1. triclinic HgGe<sub>2</sub>O<sub>5</sub> [P-1, No. 2]: r2SCAN+rVV10 calculated minimum direct band gap 1.810 eV
2. monoclinic Bi<sub>2</sub>YS<sub>4</sub>I [C2/m, No. 12]: RS-DDH calculated minimum direct band gap 1.905 eV
3. Ag2ZnSiS4 [Pc], +0.5% uniaxial strain along [001]: B3PW91 calculated minimum direct band gap 3.370 eV; vs expt.: unstrained Ag2ZnSiS4 (Pc): optical gap 3.28 eV (at an unstated temperature, by diffuse reflectance spectroscopy)
4. Ca5MgTe5S [Cm]: r2SCAN+rVV10 calculated minimum direct band gap 2.487 eV
5. tetragonal ordered NaLiSe<sub>0.5</sub>Te<sub>0.5</sub> [P4mm, No. 99]: HSE06 calculated minimum direct band gap 2.877 eV
6. C14H12N2Se4 [P-1], at 2 GPa: r2SCAN+D3(BJ) calculated minimum direct band gap 0.621 eV
7. triclinic C<sub>28</sub>H<sub>12</sub>F<sub>4</sub>N<sub>4</sub>O<sub>2</sub>S<sub>2</sub> [P-1, No. 2], at 2 GPa: SCAN0 calculated minimum direct band gap 1.549 eV
8. cubic lead selenide [I-43m, No. 217]: HSEsol calculated minimum direct band gap 2.738 eV, median of the energy distribution of optical transitions 5.230 eV; vs expt.: PbSe (rocksalt, Fm-3m): smallest direct gap 0.29 eV (300 K, direct)
9. hexagonal niobium pentachloride [P6<sub>3</sub>/mmc, No. 194]: HSE06+D3 calculated minimum direct band gap 3.971 eV; vs expt.: NbCl5 (C2/m): band gap 2.7 eV
10. trigonal Hf<sub>2</sub>TiS<sub>2</sub>Se<sub>4</sub> [P3m1, No. 156]: HSE06+D3 calculated minimum direct band gap 0.796 eV
11. CsMgIrCl6 [P312]: r2SCAN calculated minimum direct band gap 2.618 eV
12. monoclinic ordered Hf<sub>0.5</sub>Zr<sub>0.5</sub>Se<sub>1.75</sub>Te<sub>0.25</sub> [Pm, No. 6], +1.5% uniaxial strain along [100]: B3PW91 calculated minimum direct band gap 0.884 eV